With HSE06, we obtain for Al1 Ga3 N3 P1 in R3m a calculated bandgap of 0.93 eV.
Calculations on C8H12N4 in P-1 (at 2 GPa) with r2SCAN+D3(BJ) yield a first-shell C bond distance (max.) of 1.527 angstrom.
With HSE06+D3, we obtain for Ge1 O3 Sn1 in P2$_{1}$/m a volume of 14.9 Å³ per atom.
With HSE06, we obtain for Al1 Ga1 In3 N5 in R3m (-2.25% axial strain in the [11$\bar{2}$0] direction) a volume of 13.5 Å³ per atom.
With PBEsol, we obtain for SrRh2SiGe in I4mm a cell length a of 4.130 angstrom, a lattice constant c of 10.54 angstrom, a ρ$_{calc}$ of 7.285 g/cm3 and a mean NN distance of 2.552 angstrom.
Calculations on MnPd9Au2 in P4/mmm with revTPSS yield a formation enthalpy of -0.13 eV atom⁻¹.
With PBEsol, we obtain for Ca1 Mn2 Sb2 in P$\bar{3}$m1 ((0001) plane strained biaxially by +3%) (remark: not the ground state) a density of states within about 0.2 eV of the Fermi energy of 1.184 states/eV per atom, a spin polarization near E$_{F}$ of -43.88 %, a largest local magnetic moment (spin contribution) of 3.087 μ_B, an E$_{strain}$ of 7.809 meV per atom and an average in-plane stress (tensile positive) of 1.654 GPa. In the lab, Ca1 Mn2 Sb2 (P-3m1) shows an ordered moment of 3.38 μB (for Mn, by neutron diffraction, on a powder, where another study found 2.8 μB).
With LDA, we obtain for Ag2 Bi1 In5 Ni2 in P3m1 (remark: doubtful: it includes the strain energy of another functional's geometry) a formation enthalpy of -0.01 eV atom⁻¹.
With PBEsol+D3, we obtain for As2 Br1 Ca4 H1 in R$\bar{3}$m an effective mass of electrons of 0.66 m0.
With MACE-MPA-0 (machine-learned potential), we obtain for TlGaAl3O8 in Cm (remark: without LO-TO splitting) a maximum zone-center phonon frequency (no LO-TO splitting) of 674 cm^-1.
With HSE06, we obtain for Hf1 N1 O2 Sc1 in I2$_{1}$2$_{1}$2$_{1}$ ((001) plane strained biaxially by +1%) an effective mass of electrons of 0.62 m0.
Calculations on vacancy-ordered double perovskite cesium hexabromoplatinate(IV) with PBEsol yield a ρ$_{calc}$ of 5.220 g/cm3, a mean NN distance of 2.761 angstrom, a cell length a of 10.62 angstrom and a ⟨d$_{NN}$⟩ (Pt site, 6-fold coordination) of 2.476 angstrom. In the lab, it shows a = 10.67 Å (K2PtCl6 type).
Calculations on Ca2MgHgSb4 in I-4m2 with MACE-MPA-0 (machine-learned potential) yield a wavenumber of the lowest-lying optical phonon at the Brillouin zone centre (negative if imaginary) of -48.82 cm^-1.
With r2SCAN-L, we obtain for As4 Bi5 Se1 in Immm a density of states within about 0.2 eV of the Fermi energy of 0.412 states/eV per atom.
Calculations on Ca1 Ge2 Mn2 Sc1 in P$\bar{3}$m1 with LDA yield a magnetization M of 1.09 μB per atom.
With PET-MAD-S 1.6+D3(BJ) (machine-learned potential), we obtain for K1 Li4 Rb3 Te4 in I4mm a volume of 30.7 Å³ per atom.
With PBEsol, we obtain for Co8 Nb1 Ti1 W2 in P3m1 a density of states within about 0.4 eV of the Fermi energy of 1.471 states/eV per atom, a spin polarization near E$_{F}$ of -3.08 % and a largest local magnetic moment (spin contribution) of 0.428 μ_B.
With CHGNet 0.3.0 (machine-learned potential), we obtain for Ge3 Si1 in P2$_{1}$/m ((001) plane strained biaxially by -2%) a wavenumber of the lowest-lying optical phonon at the Brillouin zone centre (negative if imaginary) of 42.74 cm^-1.
With EAM (force field), we obtain for Co2 Cu1 Ta3 in P4/mmm (remark: doubtful: it relaxed to a cell whose proportions differ from the given one's by over 8%) a volume of 14.0 Å³ per atom.
Calculations on C4H9NO4Se in Pc (at 4 GPa) with HSE06+D3 yield a volume of 8.4 Å³ per atom.
Calculations on O8 P2 Pb1 Ti1 in C2/m with PBEsol yield a calculated lowest direct band-gap energy E$_{dir}$ of 2.663 eV.
With PBEsol, we obtain for rhombohedral Ba$_{2}$BiSbO$_{6}$ an effective mass of electrons of 0.37 m0.
With PBEsol, we obtain for Cu3 In2 Sn1 in Amm2 a formation enthalpy of 0.13 eV atom⁻¹.
Calculations on HfZrMoN2 in Cm with PBEsol+DMFT yield a calculated bandgap of 0.00 eV.
With LDA, we obtain for Ag1 Al4 Ir1 Sc2 in Amm2 ((010) plane strained biaxially by -0.5%) a density of states within about 0.2 eV of the Fermi energy of 0.464 states/eV per atom.
Calculations on La2CuN3 in Immm (-1.2% biaxial strain in the (100) plane) with HSE06 yield a volume of 14.6 Å³ per atom.
Calculations on V2 W5 in C2/m with mBEEF (remark: doubtful: it includes the strain energy of another functional's geometry) yield a formation enthalpy of -0.11 eV atom⁻¹.
With PBEsol+U+SOC, we obtain for Cd1 Cl6 Sn1 in P312 a calculated lowest direct band-gap energy E$_{dir}$ of 1.515 eV.
With HSE12s+SOC, we obtain for Ag6 In2 Ni3 in C2/m a calculated bandgap of 0.00 eV.
With rev-vdW-DF2, we obtain for Mo2 S7 Te1 W2 in P3m1 (+0.8% axial strain in the [11$\bar{2}$0] direction) a volume of 18.9 Å³ per atom.
Calculations on Al7 P4 Sb3 in R3 with PBEsol yield a total (electronic + ionic) dielectric constant of 12.3.
With HSE06, we obtain for EuCa6 in R-3 a density of states within about 0.2 eV of the Fermi energy of 0.993 states/eV per atom, a spin polarization near E$_{F}$ of 15.37 % and a largest local magnetic moment (spin contribution) of 7.332 μ_B.